Simulation summary

HSE06 hybrid DFT gives the point defect As_i× in ordered Ga0.6Al0.4As0.6Sb0.4 (#44) (simulation box of 30 atoms) a computed gap between the highest occupied and lowest unoccupied levels of 0.031 eV and a largest local magnetic moment (spin contribution) of 0.187 μB.
r2SCAN meta-GGA predicts that the point defect v_Co× in ScCoGa3 (#221) (simulation box of 30 atoms) has a mean outward NN displacement Δr around the defect of 0.000 Å and a largest atomic shift in the host crystal of 0.021 Å.
r2SCAN meta-GGA predicts that the ordered Sr0.5Ca0.5AgAs (11-20) surface (#164) (t_film = 4.5 Å) has a VBM depth below vacuum of 3.63 eV.
HSE06 hybrid DFT gives the (11-20) surface of LaYGeSe (R3m) (4.2 Å film) a VBM depth below vacuum of 3.76 eV.
DFT (PBEsol) gives the CaZn2GaSi (100) surface (#119) (t_film = 6.0 Å) a workfunction of 3.96 eV.
r2SCAN meta-GGA predicts that AgSnCl3 (#148) has a hole effective mass (harmonic mean over directions) of 1.672 m_e.
HSE06 hybrid DFT predicts that the MgZrZn2 (110) surface (#225) (t_film = 11.5 Å) has a workfunction of 4.33 eV.
r2SCAN meta-GGA gives LaGaOS2 (#57) a lattice parameter along the a axis of 5.790 Å, a b lattice parameter of 11.51 Å and a c-axis length of 5.574 Å.
HSE06 hybrid DFT gives CaNi2Zn3 (#191) (remark: doubtful) an average DOS within approximately ±0.4 eV of the Fermi level of 0.357 states/eV per atom.
DFT (PBEsol) gives Ba2ScZrO6 (#225) an average DOS within approximately ±0.4 eV of the Fermi level of 0.714 states/eV per atom.
DFT (PBEsol) predicts that the point defect v_In× (next to 1 Ag, 12 Cu and 3 In) in AgCu8In3 (#8) (pure-element reservoirs, 36-atom supercell) has a ΔE_f of 1.21 eV.
DFT (PBEsol) gives the Mg3Se2Te (010) surface (#9) (t_film = 6.5 Å) a VBM depth below vacuum of 5.86 eV.
r2SCAN meta-GGA predicts that the LaRuGe (100) surface (#129) (t_film = 8.6 Å) has a surface energy per unit area of 1.17 J m⁻².
r2SCAN meta-GGA predicts that CaMgAu2 (#123) has an average DOS within approximately ±0.2 eV of the Fermi level of 0.401 states/eV per atom and an average band velocity magnitude at E_F of 8.169 10⁵ m/s.
MACE-MPA-0 (machine-learned potential) predicts that HgZnS2 (Cm) has a V/N of 23.3 Å³/atom.
HSE06 hybrid DFT gives the point defect Cl_Se (next to 3 Cd and 1 Zn) in MgCd2Zn3Se6 (#8) (5.56% Cl substitution) a computed widest DOS gap near the Fermi level E_F of 1.968 eV and a computed gap between the highest occupied and lowest unoccupied levels of 0.000 eV.
rev-vdW-DF2 predicts that the point defect Sn_In in ordered In0.25Ga0.25Al0.5Sb (#111) (on 1 of 6 sublattice sites) (remark: doubtful: the cell isn't fully relaxed) has an energy of substitution of 0.21 eV.
r²SCAN+SOC gives the point defect Ag_Au in Sr8RhAu2 (#12) (on 1 of 6 sublattice sites) an average DOS within approximately ±0.4 eV of the Fermi level of 0.666 states/eV per atom.
r2SCAN meta-GGA gives CrFe2Ni9 (#123) an average DOS within approximately ±0.4 eV of the Fermi level of 0.736 states/eV per atom, a spin polarization ratio near the Fermi energy of -4.41 % and a largest local magnetic moment (spin contribution) of 3.213 μB.
DFT (PBEsol) predicts that TiCu2 (#191) has a V/N of 12.8 Å³/atom.
N12-SX predicts that the CaAlSiN3 (100) surface (#4) (t_film = 14.7 Å) has a computed energy gap of 3.04 eV. Experiment gives bulk CaAlSiN3 (alloy, Cmc21) a band gap of 5.0 eV.
r2SCAN meta-GGA predicts that the point defect v_In× (site 4 of 5) in Au3In5Sn (#156) (pure-element reservoirs, 36-atom supercell) has a ΔE_f of 0.85 eV.
TASK predicts that the point defect v_Al× (next to 2 Al and 3 Ni) in Y3NiAl3 (#2) (simulation box of 28 atoms) has an average DOS within approximately ±0.4 eV of the Fermi level of 0.641 states/eV per atom.
SOGGA gives Sr5As3 (P63/mcm) an average DOS within approximately ±0.4 eV of the Fermi level of 0.280 states/eV per atom.
PET-OMat-S (machine-learned potential) gives the point defect Zn_Ti in alpha2-Ti3Al (on 1 of 18 sublattice sites) an energy of substitution of 0.09 eV.
r²SCAN+D3(BJ)-ATM gives the Ca2VO4 (010) surface (#55) (t_film = 13.7 Å) a net spin moment of 0.14 μ_B/atom.
DFT (PBEsol) gives ZrTi2Pt3Si3 (P3m1) a V/N of 17.3 Å³/atom.
HISS gives the point defect v_Se× in MgAl2Se4 (#82) (simulation box of 56 atoms) a computed widest DOS gap near the Fermi level E_F of 3.479 eV and a computed gap between the highest occupied and lowest unoccupied levels of 3.479 eV.
r2SCAN meta-GGA gives NiNbO4 (C2/m) a heat of formation of -2.04 eV/atom.
r2SCAN meta-GGA gives the point defect v_Ga× (site 5 of 6) in Ga6N2PAs3 (#1) (pure-element reservoirs, 24-atom supercell) a ΔE_f of 3.05 eV.
DFT (PBEsol) predicts that the point defect v_Pr× in Sr2PrSbO6 (#14) (pure-element reservoirs, 40-atom supercell) has a ΔE_f of 5.25 eV.
DFT (PBEsol) predicts that the Co3Al (110) surface (#225) (t_film = 7.9 Å) has a workfunction of 4.96 eV.